First-principles data

[DFT-HSE06] MgFeCl6 (R-3), spins alternating (10-10) planes: maximum spin magnetic moment on a single atom = 2.282 μ_B
[PBEsol+SOC] LaY3Ag2 (P4/mmm), +3.6% uniaxial strain along [110]: near-Fermi-level density of states (DOS, window half-width ≈ 0.2 eV) = 1.140 states/eV per atom, ΔE vs. the undeformed cell = 6.659 meV per atom, applied uniaxial stress (σ > 0 for tension) = 2.211 GPa
[r2SCAN+D3(BJ)] cyclododecasulfur (S), +0.8% biaxial strain in the (010) plane: average volume per atom = 25.9 Å³/atom [observed: unstrained S (Pnnm): volume 26.05 Å³/atom (diffraction)]
[SOGGA] In3PAsSb (Pm), -1.2% uniaxial strain along [100]: optical reflectivity at a wavelength of 589 nm = 40.66 %, refractive index at a wavelength of 589 nm = 3.870, refractive index at a wavelength of 193 nm = 0.856, 193 nm extinction coefficient = 2.202
[MACE-MPA-0 (machine-learned potential)] Fe3Au2 (P4/mmm): elastic constant C44 = 80.50 GPa, polycrystalline Poisson's ratio ν (Hill average) = 0.343, polycrystalline longitudinal sound velocity = 4.080 km/s, S-wave velocity of the polycrystalline material = 1.995 km/s, Debye temperature from elastic wave velocities = 273.2 K
[SevenNet-l3i5 (machine-learned potential)] Ir3CuAl4 (I4/mmm), I4/mmm order with 42% unlike pairs: average volume per atom = 13.7 Å³/atom
[DFT-PBEsol] MnFePtNi9 (P4mm), -1.2% biaxial strain in the (001) plane: magnetic moment per atom = 0.96 μB/atom
[DFT-PBEsol] In5PSb4 (I-4), at 3 GPa: elastic constant C44 = 29.88 GPa, polycrystalline Poisson's ratio ν (Hill average) = 0.335, polycrystalline longitudinal sound velocity = 3.897 km/s, S-wave velocity of the polycrystalline material = 1.942 km/s, Debye temperature from elastic wave velocities = 207.1 K
[DFT (LDA)] Sn2HfS6, 2D slab (remark: doubtful: it includes the strain energy of another functional's geometry): formation energy = -0.83 eV atom⁻¹
[RPA@r2SCAN] ScAgIn2 (P4/mmm), P4/mmm order with 33% unlike pairs (remark: doubtful: the cells may differ in a second way, such as a distortion that only some of them made, so their differences needn't come from the stated change): total energy with respect to the Fm-3m-ordered phase = -60.00 meV per atom
[PET-OMAD-S (machine-learned potential)] La2Pt8NiPd (P6/mmm), -1% biaxial strain in the (10-10) plane: average volume per atom = 17.8 Å³/atom
[DFT-PBEsol] Ti2NbHfSi4 (Pmmm): average volume per atom = 15.2 Å³/atom
[DFT-PBEsol] MnCo7 (Fm-3m), -1% biaxial strain in the (001) plane: average volume per atom = 10.3 Å³/atom
[DFT-PBEsol] HfTiGa4Al6 (I-42m): near-Fermi-level density of states (DOS, window half-width ≈ 0.4 eV) = 0.428 states/eV per atom
[DFT-PBEsol] NaSbO3 (Cmcm) (remark: doubtful): hole eff. mass (directional harmonic avg.) = 1.438 mₑ
[LDA+U] BaSr2Ti3O9 (P4/mmm), +1% biaxial strain in the (100) plane: theoretical electronic band gap = 2.08 eV
[DFT-r2SCAN] ZrPt2Mg (P4_2/mmc): formation energy = -0.96 eV atom⁻¹
[DFT-HSE06] orthorhombic YAlO3, +0.5% biaxial strain in the (001) plane: distance from aluminum to the furthest atom in its first coordination sphere = 1.928 Å, strain component in the direction normal to (001) = -0.356 %
[AM05] LaHfP2 (R-3m): bulk modulus = 111 GPa
[DFT (LDA)] TiCrIr6 (P-6m2): near-Fermi-level density of states (DOS, window half-width ≈ 0.2 eV) = 0.537 states/eV per atom
[PET-OMat-S (machine-learned potential)] SrCuF4 (Cmcm): lowest ω_opt(Γ) (< 0 if imaginary) = -107.0 cm-1
[DFT-HSE06] NbIr2Co (P4/mmm): near-Fermi-level density of states (DOS, window half-width ≈ 0.2 eV) = 0.283 states/eV per atom, average band velocity magnitude at EF = 6.425 10⁵ m/s
[DFT (LDA)] TiRe3S4Se4 (P3m1) (remark: doubtful: it includes the strain energy of another functional's geometry): formation energy = -0.50 eV atom⁻¹
[PBE0-1/3] Li3AsO4 (P-43n), +3% biaxial strain in the (001) plane: theoretical electronic band gap = 7.45 eV